Crystal; Symmetry; Case; expt.; Functional; Remark; Result
ordered In0.5Ga0.5Sb; #31; (100) facet, 8.9 Å film; -; PBEsol; -; specific surface energy 0.5 J/m²
ordered PdSi0.5Ge0.5; #26; point defect Ga_Si, 1 in 8; -; PET-OMat-S (machine-learned potential); -; energy of substitution -0.4 eV
PtNiAlAs; #31; (100) facet, 3.7 Å film; -; PBE; -; N(E) within ~0.2 eV of E_F 0.542 states/eV per atom
W2MoS3Se3; #8; two-dimensional crystal, 2 layers; -; PBE+D3(BJ); doubtful; VBM depth below vacuum 5.4 eV
ordered Ge0.5Si1.5C3; #8; point defect Ga_Si (site 3 of 3), 8.33% Ga; -; GFN1-xTB (tight binding); -; N(E) within ~0.4 eV of E_F 0.193 states/eV per atom
Sb2SeTe2; -; neutral point defect V_Sb (next to 3 Se and 3 Te) in a sheet, 35-atom cell, from the pure elements; -; PBEsol; -; formation enthalpy 1.7 eV
L11 PtPd; #166; neutral point defect Pd_Pt, 32-atom cell; -; PBE; doubtful; N(E) within ~0.4 eV of E_F 1.543 states/eV per atom
In2AlGaAs3Sb; #6; neutral point defect Sb_Al, 32-atom cell, from the pure elements; -; PET-MAD-S 1.6+D3(BJ) (machine-learned potential); -; formation enthalpy 2.4 eV
SnGeSi4; Cm; -; -; PBEsol; -; formation energy per atom 0.2 eV atom⁻¹
GaAl3N4; P3m1; -; Al0.75Ga0.25N (alloy, wurtzite, P63mc): band gap 5.25 eV (film, 300 K, deep-UV photoluminescence); PBE0; -; "calculated width of the largest electronic gap close to E_F 5.661 eV; calculated E_gap (HOMO-LUMO) 5.661 eV"
LaYAuCuO4; #187; -; -; PBEsol; -; "lattice parameter a 3.688 Å; c lattice constant 23.09 Å"
fcc palladium; -; -; -; LDA (VWN); doubtful; N(E) within ~0.4 eV of E_F 1.612 states/eV per atom